With PBE, we obtain for Al2In2BP5 (space group Cm, monoclinic) a volume of 20.7 Å3/atom. With PET-OMAD-S (machine-learned potential), we obtain for BeZnCdTe3 (space group Cc, monoclinic) a volume of 27.7 Å3/atom. With rev-vdW-DF2, we obtain for Hf2SnS6 (space group P-1, triclinic) a volume of 22.7 Å3/atom. Calculations on Mn4CoNi3Al4Si4 (space group P-43m, cubic) with PBE yield a volume of 11.4 Å3/atom. With PBE, we obtain for zinc-blende ZnS (space group F-43m) a volume of 20.2 Å3/atom. Measurements on it find a volume of 19.84 Å³/atom (diffraction). Calculations on HgZn2Te3 (space group P3m1) with PBEsol yield a volume of 30.1 Å3/atom. Calculations on Al2In3GaN6 (space group Cm) with PBEsol yield a volume of 12.9 Å3/atom. With PBEsol, we obtain for Ru2RhCoAl4 (space group Cmmm) a volume of 12.7 Å3/atom. Calculations on SnGeSTe (space group R3m, rhombohedral) with PET-OMAD-S (machine-learned potential) yield a volume of 25.1 Å3/atom. Calculations on Mg2SiGeO6 (space group Cm, monoclinic) with MACE-MPA-0 (machine-learned potential) yield a volume of 10.0 Å3/atom. Calculations on rutile SnO2 (space group P42/mnm) with PBE yield a volume of 12.5 Å3/atom. In the lab, it shows a volume of 11.92 Å³/atom (diffraction). Calculations on CsCl (space group Pm-3m, cubic) with LDA yield a volume of 31.4 Å3/atom. Experimentally, it has a volume of 35.04 Å³/atom (diffraction).